Calculated properties

According to r2SCAN, SrAg4F12 [Im-3m] has a plasma energy of 3.55 eV, a square root of the mean-square Fermi velocity of 4.94 ×10⁵ m/s and a resistivity–mean free path product (ρλ) of 20.0 ×10⁻¹⁶ Ω m².

At the r2SCAN level, LaY3Ag4 [P4/mmm] shows a second-order elastic constant C11 of 104 GPa, a second-order elastic constant C12 of 42.8 GPa, a second-order elastic constant C13 of 54.5 GPa, a second-order elastic constant C33 of 92.5 GPa, a second-order elastic constant C44 of 27.8 GPa and a second-order elastic constant C66 of 21.8 GPa.

According to r2SCAN+rVV10, C16H8Br4I3S12 [P-1] has a shortest C–H distance of 1.09 Å, a minimum C–C interatomic distance of 1.34 Å, a shortest C–S distance of 1.73 Å, a shortest C–Br distance of 1.86 Å and a minimum I–I interatomic distance of 2.92 Å.

According to r2SCAN, Ta4Rh5Zn [P4/mmm] has a bare intraband plasma frequency ħω_p of 6.23 eV, a minimum principal-axis bare plasma energy ħω_p,min of 5.42 eV, a lowest plasmon energy of 14.38 eV, a solar absorptance of an opaque sample of 37 %, a VLT (10 nm film) of 17 % and a spectral width of the indefinite-permittivity range of 0.00 eV.

At the r2SCAN level, Mg2Al4Si5O18 [P1] shows a ⟨V_Bader⟩(Mg) of 4.8 Å^3, a ⟨V_Bader⟩(Al) of 3.5 Å^3, a ⟨V_Bader⟩(Si) of 2.8 Å^3 and a ⟨V_Bader⟩(O) of 17.4 Å^3.

According to r2SCAN+rVV10, C14H6N2O4 [P-1] has a V/N of 9.6 Å³/atom.

At the r2SCAN level, Rb2NbF7 [C2/c] shows an effective mass of electrons of 31.00 mₑ.

According to r2SCAN+rVV10, Rb2AgI3 [Pnma] has an electron effective mass along [010] of 0.26 mₑ, an a-axis electron effective mass of 0.38 mₑ and an electron effective mass along c of 0.43 mₑ.

At the r2SCAN+U level, Ce2O3 [Ia-3] shows a theoretical band-gap energy of 0.77 eV. As measured, Ce2O3 (P-3m1) has an optical gap of 2.4 eV (at an unstated temperature, on a single crystal).

According to r2SCAN, WPdPt14 [P4/mmm] has a ⟨V_Bader⟩(W) of 12.3 Å^3, a ⟨V_Bader⟩(Pd) of 13.3 Å^3 and a ⟨V_Bader⟩(Pt) of 15.6 Å^3.

According to HSE06, stillwellite-type SrBPO5 has a theoretical band-gap energy of 7.43 eV.

At the r2SCAN level, Pd2AgBi [Fm-3m] shows a lightness in the CIE L*a*b* color space of 71, a CIELAB a* (+ red, − green) of 0.00, a yellowness (b*) of -10 and a CIE 1976 a,b chroma of 10.

According to r2SCAN, Cu2MgAlS4 [I-42m] has an interband part of Im ε(ω) at a photon energy of 0.5 eV of 12, an interband part of Im ε(ω) at a photon energy of 0.75 eV of 5.7, an interband part of Im ε(ω) at a photon energy of 1 eV of 1.3, an interband part of Im ε(ω) at a photon energy of 1.25 eV of 0.54, an interband part of Im ε(ω) at a photon energy of 1.5 eV of 0.52 and an interband part of Im ε(ω) at a photon energy of 2 eV of 1.2.

At the r2SCAN+SOC level, CrPt9In2 [P4/mmm] shows a m_orb(Cr) for M ∥ c of 0.094 μB and a Cr orbital magnetic moment (spin quantization axis along [110]) of 0.123 μB.

According to r2SCAN+rVV10 shifted to the HSE06 gap, In2GeSe [I-42d] has a n(0) of 3.52, a high-frequency dielectric constant of 12.4, a refractive index at a wavelength of 589 nm of 4.42, a long-wavelength Δn of 0.109, an optical anisotropy Δn (589 nm) of 0.182 and a lowest photon energy with direct absorption coefficient α_dir ≥ 1 μm⁻¹ of 0.56 eV.

According to r2SCAN, CeAuAl [Pnma] has a bulk modulus K of 76 GPa.